crystal & symmetry & case & theory & remark & result & measured \\
\hline
TiAg & Pmma & +2.4% biaxial strain in the (010) plane & HSE06 & - & net moment 0.76 μB per atom & - \\
SrF2 & P-62m & - & DD-RSH-CAM+SOC & - & theoretical smallest direct gap 12.87 eV & - \\
TaLaPb$_{2}$O$_{6}$ & R-3, rhombohedral & - & SevenNet-0 (machine-learned potential) & without LO-TO splitting & top optical phonon 700 cm⁻¹ & - \\
TaNb$_{4}$C$_{2}$N$_{3}$ & P-6m2, hexagonal & - & HSEsol & - & theoretical band gap 0.00 eV & - \\
SrAg2GaIn & Imm2 & - & HSE06 & - & volume 24.2 Å³ per atom & - \\
ordered Si$_{0.5}$Ge$_{0.5}$ & P6$_{3}$mc, hexagonal & - & r2SCAN & without LO-TO splitting & top optical phonon 416 cm⁻¹ & Si0.5Ge0.5 (diamond-type random alloy, Fd-3m): highest zone-centre phonon 490 cm⁻¹ (film, 300 K, Raman scattering) \\
AlNiSc$_{2}$ & P4/mmm, tetragonal & lattice fixed to that of Sc$_{2}$NiIn & r2SCAN & - & mean distance to the nearest neighbour 2.848 Å; mean distance from the Al site to its 12 nearest neighbours 3.128 Å & - \\
LiNbO3-type SnZnO$_{3}$ & R3c, rhombohedral & +4.5% axial strain along [1-100] at fixed cross-section & r2SCAN & - & mean distance to the nearest neighbour 2.025 Å; shortest distance from Sn to its first shell of neighbours 2.050 Å; longest distance from Sn to its first shell of neighbours 2.151 Å & - \\